First-principles data

Ge1 Se2 (P6₃mc) by DFT (LDA) (remark: doubtful: it relaxed to a cell whose proportions differ from the given one's by over 8%) -> atomic volume 20.9 Å³/atom
O4 Pt1 Ru1 (Cmmm), biaxially strained by +2.4% in the (001) plane by MS1 -> density of states within about 0.2 eV of the Fermi energy 0.556 states/eV per atom, E_strain 14.73 meV per atom, mean biaxial stress (tension positive) 9.251 GPa
RbHI2 (I4/mcm) by SevenNet-0 (machine-learned potential) (remark: without LO-TO splitting) -> top zone-centre optical mode 691 cm^-1
Ag1 Au1 Sn4 (P2/m) by DFT-PBEsol -> density of states within about 0.2 eV of the Fermi energy 0.448 states/eV per atom, VRH shear modulus G 5.52 GPa, VRH-averaged elastic modulus E 16.13 GPa, νH 0.462, aggregate compressional wave velocity VP 2.997 km/s, polycrystalline transverse sound velocity 0.796 km/s
Ta2Nb2C3 (R3m) by PET-MAD-S 1.6 (machine-learned potential) -> bulk modulus 243 GPa
MgZn3S3Se (Amm2), -1% biaxial strain in the (001) plane by DFT (r2SCAN) -> atomic volume 21.0 Å³/atom
Al1 Mo1 Nb4 (P4/mmm) by PET-MAD-S 1.6 (machine-learned potential) -> bulk modulus 148 GPa
H5 Ir1 Sr2 (I4mm) by r²SCAN+rVV10 -> calculated minimum vertical band gap 0.768 eV
Sb2S5 (C2/c) by MACE-MPA-0 (machine-learned potential) -> atomic volume 27.1 Å³/atom
Ni1 Pd1 Sc2 (P4/mmm) by DFT (r2SCAN) -> atomic volume 16.7 Å³/atom
C3 Hf1 Nb1 Ta1 (Imm2) by SevenNet-0 (machine-learned potential) -> E_f -0.76 eV atom⁻¹
Ge1 Si4 Sn1 (P3m1) by DFT-PBEsol -> lowest optical phonon frequency at Γ (imaginary shown as negative) 56.29 cm^-1
Mo2 Si8 Ta1 W1 (Pmmm) by DFT-PBEsol (remark: without LO-TO splitting) -> top zone-centre optical mode 434 cm^-1
SrMgAg5 (I-4m2), +1.5% uniaxial strain along [001] by optB88-vdW -> calculated VBM–CBM gap 0.00 eV
In1 N1 Zr3 (Pmmm) by WC -> E_f -1.07 eV atom⁻¹
ordered Al₁.₅Ga₀.₅SbBi (Fmm2), ε = -3% along [010], all other strain components zero by PET-OMat-S (machine-learned potential) -> E_strain 7.792 meV per atom, uniaxial stress (+ tensile, − compressive) -2.651 GPa
Au2 Cd1 Sc1 Si2 (P6̄m2) by hybrid DFT (HSE06) -> bulk modulus 106 GPa
Al1 La3 O1 (Pm3̄m) by DFT-PBEsol (remark: doubtful) -> density of states within about 0.2 eV of the Fermi energy 0.627 states/eV per atom
P (R-3m) by DFT (LDA) -> atomic volume 21.9 Å³/atom; vs expt.: P (Cmce): volume = 19.03 Å³/atom (293 K, diffraction)
BaBO3 (P1) by DFT-PBEsol (remark: without LO-TO splitting) -> top zone-centre optical mode 1403 cm^-1
KAuTe (F-43m) by DFT-PBEsol -> E_f -0.35 eV atom⁻¹
Al2 In1 N3 (Imm2), biaxially strained by +1% in the (010) plane by PET-MAD-S 1.6 (machine-learned potential) -> E_strain 3.008 meV per atom, mean biaxial stress (tension positive) 3.945 GPa
Cd3HgTe4 (R3m), at 2 GPa by hybrid DFT (HSE06) -> calculated minimum vertical band gap 1.050 eV; vs expt.: Cd0.75Hg0.25Te (alloy, F-43m): optical gap = 1.03 eV (film, electrodeposited, annealed at 300 C, optical absorption)
Sn2P2Te5 (P-3m1) by r²SCAN+rVV10 -> density 6.120 g/cc, mean nearest-neighbor separation 2.917 Å, unit-cell parameter a 4.146 Å, lattice constant c 17.08 Å, mean bond length between the Sn site and its 6 nearest neighbours 3.098 Å
In1 V2 (I4/mmm) by DFT (r2SCAN) -> lowest optical phonon frequency at Γ (imaginary shown as negative) 164.8 cm^-1
Pd1 Ta8 (I4/mmm) by PET-MAD-S 1.6 (machine-learned potential) -> lowest optical phonon frequency at Γ (imaginary shown as negative) 74.53 cm^-1
O4 Si1 Ti1 (I4₁/a) by DFT (r2SCAN) -> unit-cell parameter a 4.560 Å, lattice constant c 10.22 Å, density 4.372 g/cc, mean nearest-neighbor separation 1.706 Å
ZnC₄H₄Se₂S₂ (C2) by PET-MAD-S 1.6 (machine-learned potential) -> bulk modulus 17 GPa
Bi1 In1 O8 Ta2 (P1̄) by RS-DDH+SOC -> calculated VBM–CBM gap 4.65 eV
zircon-type ZrSiO₄ by DFT (r2SCAN) -> bulk modulus 227 GPa; vs expt.: bulk modulus = 230 GPa (zircon, tetragonal, earlier measurement)
Mg2Al3GaO8 (R-3m) by DFT-PBEsol -> bulk modulus 186 GPa
Ga1 Hf3 Ru2 (P4/mmm) by OFR2 -> density of states within about 0.4 eV of the Fermi energy 0.612 states/eV per atom